The (11-20) face of MgO2 (magnesium dioxide) [R-3m] (t_film = 7.9 Å) was studied in PBEsol, where its ionization energy equals 4.51 eV. Within PBE+D3(BJ), a nanosheet of BiSbS3 [Cm] (1-layer-thick film) (remark: doubtful) is found to have an ionization energy of 6.24 eV. Within PBEsol, the (010) face of SnSi3 [Fmm2] (H-terminated 4.8 Å slab) is found to have an ionization energy of 4.95 eV. The (110) surface of zinc-blende BeS [F-43m] (20.7 Å film) was studied in PBEsol, where its ionization energy equals 6.42 eV. A (100)-oriented film of SiO2 (silicon dioxide) (approximately 8 Å thick, with S on the outermost O sites) was studied in PBE+D3(BJ), where its ionization energy equals 4.39 eV. The (0001) face of A-type scandium(III) oxide (t_film = 11.1 Å) was studied in PBEsol, where its ionization energy equals 7.02 eV. Within r2SCAN, the (100) surface of CsCrCl3 [C2/m] (6.2 Å film) (remark: not the ground state) is found to have an ionization energy of 3.54 eV. Within HSE06@PBE, the (010) face of AlGaP2 [Pmc21] (t_film = 13.3 Å) is found to have an ionization energy of 5.88 eV. Within rev-vdW-DF2, a nanosheet of Ge2SSe [P21/m] (N = 4 layers) is found to have an ionization energy of 4.90 eV. In the lab, Ge2SSe (alloy, Pnma) shows an ionisation energy of 5.6 eV (XPS). Within revPBE, the (10-10) face of wurtzite cadmium(II) sulfide [P63mc] (t_film = 14.6 Å) is found to have an ionization energy of 5.94 eV. Experimentally, CdS (P63mc) has an ionisation energy of 7.21 eV. Within LDA, a nanosheet of In4Se3S [C2/m] (N = 2 layers) is found to have an ionization energy of 5.92 eV. Within LDA, a sheet of HfS2 is found to have an ionization energy of 6.56 eV. Within LDA, the (001) face of diamond-cubic germanium (H-terminated 8.5 Å slab) is found to have an ionization energy of 4.83 eV. The (10-10) face of LiSbTe2 [P-3m1] (t_film = 11.1 Å) was studied in PBEsol, where its ionization energy equals 4.98 eV. The (110) face of MgTe (magnesium telluride) [Fm-3m] (t_film = 12.5 Å) was studied in PBE0@PBE, where its ionization energy equals 5.62 eV. Within PBE+D3(BJ), a sheet of HfZr2S6 [C2/m] (2 layers) is found to have an ionization energy of 6.36 eV.